First-principles data

C4H12Cl2CoN20 (P4nc), at 8 GPa
functional: r²SCAN
lattice parameter a: 8.960 Å
cell length c: 8.041 Å
density ρ: 2.418 g/cm³
mean NN distance: 1.217 Å
min. H–1NN distance: 1.008 Å
d$_{max}$ from H to its first coordination shell: 1.019 Å
experiment: C4H12Cl2CoN20 (P4nc) at ambient pressure: a = 9.739, c = 8.414 Å (153 K, diffraction)

Mg3Rh4Ga (P4/mmm)
functional: GGA-PBEsol
ΔE$_{f}$: -0.5 eV per atom

NaAgZnSnS$_{4}$ (#82), +3% biaxial strain in (100), no Poisson relaxation
functional: GGA-PBEsol
energy relative to the unstrained structure: 13.20 meV/atom
mean in-plane stress σ$_{∥}$ (positive = tensile): 2.986 GPa

ZrTiSe$_{4}$ (#5)
functional: rVV10
atomic volume: 24 Å³ per atom
experiment: ZrTiSe4 (P2/m): volume 23.13 Å³/atom (diffraction)

MoNbV$_{2}$C$_{3}$ (#160)
functional: r2SCAN+SOC
calculated band-gap energy: 0.0 eV

zirconium monosulfide (#186)
functional: PET-OMat-S (machine-learned potential)
total-energy difference E − E_P4/nmm: 373.2 meV/atom

carbon diselenide (#60), pressure: 4 GPa
functional: rVV10
atomic volume: 23 Å³ per atom

manganese ditelluride (#64), +0.8% isotropic strain within the (001) plane
functional: rev-vdW-DF2
d$_{max}$ from Mn to its first coordination shell: 2.673 Å
perpendicular strain ε$_{⊥}$ along the (001) normal: -0.924 %

NbW$_{2}$Mo$_{8}$ (#12)
functional: r2SCAN+SOC
DOS within ~0.4 eV of E$_{F}$: 0.505 states/eV per atom

ScInBr$_{6}$ (#225)
functional: HSE
calculated minimum direct energy gap: 1.981 eV

LaLuCu$_{2}$O$_{5}$ (#8), uniaxial strain ε = +3.6% along [010]
functional: r²SCAN
d$_{max}$ from Lu to its first coordination shell: 2.759 Å
average transverse strain: -0.994 %

NiAu$_{2}$ (#65), Amm2 configuration
functional: MACE-MPA-0 (machine-learned potential)
ΔE relative to the I4/mmm configuration: 44.44 meV/atom

Cs$_{3}$SeO$_{4}$F (#140)
functional: r²SCAN
atomic volume: 22 Å³ per atom

R-Nb2O5 (C2/m), -1.5% biaxial strain in the (100) plane
functional: HSE
calculated band-gap energy: 3.7 eV
experiment: unstrained Nb2O5 (phase not stated): band gap 3.4 eV (approximate)

GaCoF6 (R-3), -1.5% uniaxial strain along [0001]
functional: GGA-PBEsol
magnetization M: 0.5 Bohr magnetons per atom

C15 TiCr$_{2}$, uniaxial strain ε = -2.4% along [111]
functional: r²SCAN
remark: doubtful
energy relative to the unstrained structure: 5.350 meV/atom

AgSc$_{4}$AlSe$_{8}$ (#111)
functional: r²SCAN
atomic volume: 29 Å³ per atom

NbRh (Pmma)
functional: AM05
DOS within ~0.2 eV of E$_{F}$: 1.021 states/eV per atom
mean Fermi speed: 4.053 10⁵ m/s

PbSiC$_{2}$ (#160)
functional: HSE
calculated band-gap energy: 0.0 eV

chromium(III) nitride (#139)
functional: HSE
max. atomic spin moment m$_{s}$: 2.681 Bohr magnetons
experiment: CrN (NaCl type): ordered moment 2.4 μB (for Cr, low temperature, neutron diffraction)

Ti$_{2}$Cd (#194)
functional: HSE03
magnetization M: 0.7 Bohr magnetons per atom

La$_{6}$In$_{2}$SnGe (#22)
functional: SevenNet-0 (machine-learned potential)
ΔE$_{f}$: -0.6 eV per atom

Na$_{2}$HCl (#123)
functional: DFT-LDA
remark: without LO-TO splitting
highest phonon wavenumber at q = 0 (without LO–TO splitting): 538 cm⁻¹

RuIn2 (I4/mcm), on the lattice of RuSn2
functional: vdW-DF-cx
calculated band-gap energy: 0.0 eV

Y$_{2}$S$_{2}$Te (#139), cell parameters taken from Pr$_{2}$S$_{2}$Te
functional: HSE
calculated minimum direct energy gap: 1.819 eV

CsRbAgAs (#11), cell parameters taken from CsRbAgSb
functional: GGA-PBEsol
CBM effective mass: 0.23 m₀

CrW$_{3}$C$_{2}$N$_{2}$ (#156)
functional: GGA-PBEsol
atomic volume: 10 Å³ per atom

fcc argon
functional: rVV10
remark: doubtful: two programs disagree under rVV10
atomic volume: 35 Å³ per atom

InAl$_{2}$C (#194)
functional: HSE
DOS within ~0.2 eV of E$_{F}$: 0.116 states/eV per atom

4H-germanium carbide (#186), uniaxial strain ε = -3% along [0001]
functional: r²SCAN
static ε$_{r}$: 10

GeSe2 (P3121)
functional: MS2
CBM effective mass: 0.48 m₀

MnPt$_{7}$ (#65), +1.5% isotropic strain within the (001) plane
functional: GGA-PBEsol
calculated band-gap energy: 0.0 eV